First-principles data

Q: What does r²SCAN+rVV10 give for Na2Ti6O13 (space group C2/m)?
A: The mean atomic volume is 12 Å^3/atom.
Measurements on it find a volume of 12.20 Å³/atom (diffraction).

Task: estimate the r²SCAN+U result for delafossite CuRhO2.
Answer: mean atomic volume 12 Å^3/atom
Measurements on it find a volume of 11.71 Å³/atom (diffraction).